formula & space group & system & method & remark & largest single-site spin moment (m_max) [μB] & experimental value \\
\hline
trigonal IrRuMoO₆ & P-3m1 & pressurized to 2 GPa & DFT-PBEsol & doubtful: differences from other cells or methods may come from unequal k-meshes, smearings or other settings & 1.130 & - \\
monoclinic VMgSe₂ & C2/m & - & DFT (LDA) & - & 2.883 & - \\
rhombohedral AlCr₂LuO₆ & R3 & - & WC & - & 2.739 & - \\
CuCrO4 & Cmcm & +1.6% uniaxial strain along [100] & M06-SX & - & 0.812 & - \\
orthorhombic vanadium monotelluride (VTe) & Cmcm & - & DFT-PBEsol & - & 1.934 & - \\
monoclinic AuCrSe₄ & P2/m & all spins aligned parallel & rMS-RPBEl & - & 3.033 & - \\
monoclinic VMnSe₃ & P2₁/m & - & HSE12s & - & 4.232 & - \\
rhombohedral W₂NiLa₂Sr₂O₁₂ & R-3m & pressurized to 10 GPa & hybrid DFT (HSE06) & - & 1.685 & W2NiLa2Sr2O12 (R-3) at ambient pressure: ordered moment = 1.84 μB (for Ni, 1.7 K, neutron powder diffraction) \\
V4O5 & I4/m & - & hybrid DFT (HSE06) & - & 2.269 & - \\
double perovskite barium nickel tungstate & - & - & hybrid DFT (HSE06) & - & 1.743 & ordered moment = 2.3 μB (perovskite, for Ni, neutron diffraction) \\
monoclinic CrRbI₃ & C2/m & FM state & WC & - & 3.932 & - \\
orthorhombic vanadium dioxide (VO₂) & Cmcm & biaxial ε_∥ = +0.75%, (001) plane & hybrid DFT (HSE06) & - & 1.826 & - \\